DFT results

Na4CdAs2 (R-3m), (0001) biaxial strain, ε = +1.2%
functional: PBEsol
volume per atom: 29 Å³ per atom

cubic niobium-tin, (110) biaxial strain, ε = -3%
functional: HSE06
volume per atom: 18 Å³ per atom
measured: unstrained Nb3Sn (Pm-3n): volume 18.49 Å³/atom (diffraction)

CaFeSb2O6 (R3)
functional: r2SCAN
density ρ: 5.247 g cm⁻³
average nearest-neighbor distance ⟨d_NN⟩: 2.029 Å
lattice constant a: 5.409 Å
length of lattice vector c: 16.32 Å
mean bond length between the Sb site and its 6 nearest neighbours: 2.260 Å

Mg2PbSnSe4 (Pmm2)
functional: HSEsol
theoretical minimum direct band gap: 1.405 eV

Sr2AuAl (R3m), on the lattice of Sr2RhAl
functional: PBEsol
density of states within about 0.2 eV of the Fermi energy: 1.050 states/eV per atom
average v_F: 3.215 10⁵ m/s

SnBiSe3 (R-3), under biaxial strain of +1.6% in the (0001) plane, other dimensions fixed
functional: HSE06+D3
average nearest-neighbor distance ⟨d_NN⟩: 2.641 Å
distance from bismuth to the closest atom in its first coordination shell: 2.967 Å
longest Bi–X distance (X = first-shell neighbor): 3.022 Å

C12H11Cl3CoN6 (P-1), under 1 GPa
functional: RS-DDH
largest atomic spin magnetic moment: 2.564 Bohr magnetons

VTi2Si2C5 (P3m1)
functional: HSE06
remark: doubtful: the run may have ended in a false, metastable or unconverged electronic or spin state
density of states within about 0.2 eV of the Fermi energy: 0.200 states/eV per atom
spin polarization near E_F: 79.24 %
largest atomic spin magnetic moment: 0.438 Bohr magnetons

CoPt (P4/nmm)
functional: HISS
theoretical band gap: 0.0 eV
measured: CoPt (P4/mmm): band gap 0 eV (metallic, no gap)

Pb4Sn2Se5Te (P3m1)
functional: HSE06
theoretical minimum direct band gap: 0.466 eV

SrZrTi2O7 (C2), at the lattice parameters of CaZrTi2O7
functional: HSE06
remark: doubtful
average electron effective mass: 2.14 mₑ

KLaZr2O6 (P4/mmm)
functional: PBEsol
lowest zone-center optical phonon frequency (negative if imaginary): -79.86 cm^-1

stannite Cu2HgSiTe4 (I-42m)
functional: evGW@r²SCAN
theoretical minimum direct band gap: 0.563 eV

Rb4RuO4 (C2/m)
functional: MACE-MPA-0+D3(BJ) (machine-learned potential)
volume per atom: 21 Å³ per atom

Rb2CdGeSe4 (I-4)
functional: TASK
theoretical minimum direct band gap: 2.822 eV

Ba2CuH6 (I4/mmm)
functional: r2SCAN
formation energy per atom: -0.4 eV atom⁻¹

ordered Sr0.5Ca0.5B2C2 (P4/nbm)
functional: HSE06
volume per atom: 11 Å³ per atom

ZrPt2Ni (I4/mmm)
functional: PBEsol
formation energy per atom: -0.8 eV atom⁻¹

Hf3VN (C2/m)
functional: PBEsol
volume per atom: 17 Å³ per atom

NpCuPO (P4/nmm), uniaxially strained by +2.4% along [001]
functional: PET-OMat-S (machine-learned potential)
volume per atom: 15 Å³ per atom
measured: unstrained NpCuPO (P4/nmm): volume 14.57 Å³/atom (100 K, diffraction)

Fe7Pt (I4/mmm)
functional: N12
magnetization M: 2.3 μB/atom

TiNbN2 (R-3m), at the lattice parameters of TiVN2
functional: r2SCAN
density of states within about 0.2 eV of the Fermi energy: 0.355 states/eV per atom
average v_F: 8.183 10⁵ m/s

Cd3Sn2Se2Te3 (C2/m)
functional: r2SCAN
density of states within about 0.2 eV of the Fermi energy: 0.109 states/eV per atom

Sr3Sc2HfO9 (P-3m1)
functional: SevenNet-0 (machine-learned potential)
formation energy per atom: -3.0 eV atom⁻¹

CuNbS3 (C2/m)
functional: r2SCAN
volume per atom: 21 Å³ per atom

YHf4Co5 (P4/mmm)
functional: LDA
density of states within about 0.2 eV of the Fermi energy: 0.937 states/eV per atom

FeCu3 (I4/mmm)
functional: HSE06
remark: without LO-TO splitting
ω_max(Γ): 236 cm^-1

Ge2Ga2S5 (P-3m1)
functional: N12-SX
theoretical band gap: 0.0 eV

strontium indate (SrIn2O4) (C2/m)
functional: r²SCAN+D3(BJ)
formation energy per atom: -2.1 eV atom⁻¹

Cs3RbIr2Cl2Br10 (Pmm2), at 8 GPa
functional: PBEsol
density of states within about 0.4 eV of the Fermi energy: 0.618 states/eV per atom

UFeS3 (Cmcm)
functional: EV93
density of states within about 0.2 eV of the Fermi energy: 0.959 states/eV per atom
spin polarization near E_F: 93.54 %
largest atomic spin magnetic moment: 1.939 Bohr magnetons

hafnium silicate (HfSiO4) (Cmmm), (010) biaxial strain, ε = +1.2%
functional: HSE06
lattice constant a: 6.371 Å
b: 6.480 Å
length of lattice vector c: 2.981 Å
density ρ: 7.302 g cm⁻³
average nearest-neighbor distance ⟨d_NN⟩: 1.860 Å
distance from hafnium to the closest atom in its first coordination shell: 2.048 Å
measured: unstrained HfSiO4 (hafnon, I41/amd): density 6.97 g/cm³ (calculated from X-ray cell, synthetic)